At the DFT-r2SCAN level, Ir3Lu5 [P6_3/mcm, no. 193] shows a volume of 22 Å3/atom.

According to DFT-r2SCAN, RhGe3P3 [Cm] has a volume of 18 Å3/atom.

At the DFT-PBE level, β-MnB shows a volume of 8 Å3/atom. As measured, it has a volume of 8.59 Å³/atom (300 K, diffraction).

According to DFT-r2SCAN, UTcC2 [Pnma] has a volume of 12 Å3/atom.

At the r²SCAN+D4 level, H4O4S2Cl4 [P2_1, no. 4] shows a volume of 19 Å3/atom.

At the DFT-PBE level, MnGdRbF6 [P-3, no. 147] shows a volume of 15 Å3/atom.

According to PBE+U, double perovskite IrCoLa2O6 has a volume of 13 Å3/atom.

According to DFT-r2SCAN, Re2Ta3GeSi2 [Cmcm, no. 63] has a volume of 16 Å3/atom.

At the DFT-PBE level, Mg6Tb [R-3m, no. 166] shows a volume of 24 Å3/atom.

According to DFT-r2SCAN, LiYbAs [P-6m2] has a volume of 20 Å3/atom.

At the DFT-r2SCAN level, BiKClF7 [C2/m, no. 12] shows a volume of 19 Å3/atom.

At the DFT-r2SCAN level, Zr4CoAl2 [Cmmm] shows a volume of 19 Å3/atom.

At the r²SCAN+rVV10 level, InK3P2 [Ibam, no. 72] shows a volume of 31 Å3/atom.

According to DFT-r2SCAN, U2CP [R-3m, no. 166] has a volume of 19 Å3/atom.

According to DFT-r2SCAN, Ti3Al2Na2O9 [P-3m1, no. 164] (ISPIN = 1) has a volume of 12 Å3/atom.

According to DFT-r2SCAN, Co16V6Si7 [Fm-3m, no. 225] has a volume of 11 Å3/atom.